DFT results

crystal  space group  case  theory  remark  result  expt.
trigonal CaFeTeO6  P312, no. 149  spiral magnetic structure, 120° turn angle  HSE06 hybrid DFT  -  net magnetic moment 0.00 μB/atom  -
tetragonal NbRhAl5  P4/mmm, no. 123  -  GGA-PBEsol  without LO-TO splitting  highest zone-center phonon frequency 368 cm-1  -
monoclinic YTaO4  P21, no. 4  -  SevenNet-0+D3(BJ) (machine-learned potential)  without LO-TO splitting  highest zone-center phonon frequency 780 cm-1  YTaO4 (C2/c): highest zone-centre phonon 825 cm⁻¹ (powder, Raman at room temperature)
orthorhombic MgZn4Se4Te  Imm2, no. 44  -  LC-ωPBE  doubtful: the k-mesh, or the interpolation on it, may be too coarse  theoretical band gap 7.97 eV  -
chalcopyrite AgGaS2  I-42d, no. 122  (100) biaxial strain, ε = +2.4%  PET-MAD-S 1.6+D3(BJ) (machine-learned potential)  -  volume 21.4 Å³/atom  unstrained AgGaS2 (I-42d): volume 21.15 Å³/atom (diffraction)
Cu3AgCd2Si2Se4Te4  C2  -  r2SCAN meta-GGA  -  density 5.622 g/cm³; mean distance to the nearest neighbour 2.467 Å; lattice constant a 8.556 Å; lattice constant b 11.47 Å; lattice constant c 8.458 Å; β of the conventional cell 90.54 °  -
LaAuCu4  F-43m  -  r2SCAN meta-GGA  -  lowest optical phonon at the zone centre (negative if imaginary) 78.35 cm⁻¹  -
orthorhombic C10H6As4O4  Fmmm, no. 69  (001) biaxial strain, ε = +1.2%  r2SCAN+D3(BJ)  -  longest distance from H to its first shell of neighbours 1.076 Å  -
TiAuIn2  P4/mmm  -  GGA-PBEsol  -  volume 18.7 Å³/atom  -
rhombohedral Hf2Nb2WC5  R3m, no. 160  ordered, space group R3m, 10% unlike pairs  PET-OMAD-S (machine-learned potential)  -  formation energy -0.64 eV/atom  -
XeN2O4F2  P-1  -  rVV10  -  shear modulus (Hill average) 7.12 GPa; Young's modulus (Hill average) 18.15 GPa; Poisson's ratio (Hill average) 0.274  -
tetragonal Y2MnNi4Sb3  P-4m2, no. 115  -  optB88-vdW+SOC  -  net magnetic moment 0.36 μB/atom  -
tetragonal TaNbW6  P4/mmm, no. 123  -  BEEF-vdW  -  theoretical band gap 0.00 eV  -
cubic WAu7  Fm-3m, no. 225  -  GGA-PBEsol  -  bulk modulus 193 GPa  -
tetragonal CoPd4Ni2Au  P4mm, no. 99  -  HSE06 hybrid DFT  -  net magnetic moment 0.72 μB/atom  -
tetragonal Ta5WCo4  P4/mmm, no. 123  at a pressure of 3 GPa  GGA-PBEsol  -  density of states within about 0.2 eV of the Fermi level 1.053 states/eV per atom  -